DFT results

AgCuZnSnSe4 [I-4] was studied in PET-OMat-S (machine-learned potential), where its atomic volume equals 25 Å^3/atom. Within DFT-HSE06, Zr4NiCu [Cmmm] is found to have an atomic volume of 19 Å^3/atom. SrSnF6 [P312] was studied in SevenNet-l3i5 (machine-learned potential), where its atomic volume equals 18 Å^3/atom. NiPtAs2 [P-3m1] was studied in DFT (LDA), where its atomic volume equals 15 Å^3/atom. Within HISS, CaRuO4F [C2/m] is found to have an atomic volume of 17 Å^3/atom. ordered Ga0.5Al1.5NAs [P3m1] was studied in optB88-vdW, where its atomic volume equals 17 Å^3/atom. In3As2 [R-3m] was studied in DFT-r2SCAN, where its atomic volume equals 24 Å^3/atom. Rh2Ni [Immm] was studied in DFT-r2SCAN, where its atomic volume equals 13 Å^3/atom. Within DFT-r2SCAN, ScZr2Al [I4/mmm] is found to have an atomic volume of 21 Å^3/atom. CsCuS [Cmcm] (+2.4% uniaxial strain along [010]) was studied in PET-OMat-S (machine-learned potential), where its atomic volume equals 35 Å^3/atom. Within DFT-r2SCAN, ordered Ga0.25Al0.75P0.5As0.5 [Pmm2] is found to have an atomic volume of 22 Å^3/atom. Within DFT-r2SCAN, ordered PbSnS0.5Se1.5 [Pmm2] is found to have an atomic volume of 28 Å^3/atom. Within DFT-PBEsol, CaCN2 (calcium cyanamide) [P63/mmc] is found to have an atomic volume of 14 Å^3/atom. Measurements on CaCN2 (R-3m) find a volume of 14.54 Å³/atom (diffraction). anatase titania was studied in DFT-PBEsol, where its atomic volume equals 11 Å^3/atom. When TiO2 (I41/amd) is measured, the volume is 11.37 Å³/atom (298 K, diffraction). AgCd2AlTe4 [I-42m] (P = 1.5 GPa) was studied in DFT-r2SCAN, where its atomic volume equals 32 Å^3/atom. Si4GeC3 [P-43m] was studied in PET-OMat-S (machine-learned potential), where its atomic volume equals 13 Å^3/atom. HgBeZn2S2Se2 [P2] was studied in HISS, where its atomic volume equals 21 Å^3/atom. Within DFT-PBEsol, LaIr2B2N [I4/mmm] is found to have an atomic volume of 13 Å^3/atom. Ga2SeI4 [I4/mmm] was studied in optB88-vdW, where its atomic volume equals 38 Å^3/atom. Within DFT (LDA), cooperite (platinum monosulfide) is found to have an atomic volume of 18 Å^3/atom. When PtS (P42/mmc) is measured, the volume is 18.36 Å³/atom (diffraction). Ga3PAs2 [P3m1] (uniaxial [0001] strain of +1.5%) was studied in GFN1-xTB (tight binding), where its atomic volume equals 24 Å^3/atom. CsRb2SbF6 [R3] was studied in mBEEF, where its atomic volume equals 22 Å^3/atom. Within DFT-r2SCAN, InGa5P3As3 [P3m1] is found to have an atomic volume of 22 Å^3/atom. Ti2NiPdGa2 [P-6m2] (P = 12 GPa) was studied in DFT-HSE06, where its atomic volume equals 13 Å^3/atom. Within DFT-PBEsol, RbCaBr3 [Pm-3m] is found to have an atomic volume of 35 Å^3/atom. Within PET-OMat-S (machine-learned potential), ScSi2 [Cmcm] is found to have an atomic volume of 17 Å^3/atom. In experiments on ScSi2 (P6/mmm), the volume is 15.02 Å³/atom (diffraction). Within DFT-HSE06, ZrRhNiZn [F-43m] is found to have an atomic volume of 15 Å^3/atom. Within GAM, Sc3CoAl3Ge2 [P-62m] is found to have an atomic volume of 17 Å^3/atom. Within PET-OMat-S (machine-learned potential), ordered Ta0.5Nb0.5Zn [P4/mmm] is found to have an atomic volume of 16 Å^3/atom. Within vdW-DF3-opt2, ordered TiMo0.5W0.5Ge2Si2 [C222] is found to have an atomic volume of 15 Å^3/atom. ScLa2Y [P4/mmm] was studied in DFT-HSE06, where its atomic volume equals 34 Å^3/atom. CoNbO3 [R-3] was studied in DFT-r2SCAN, where its atomic volume equals 11 Å^3/atom.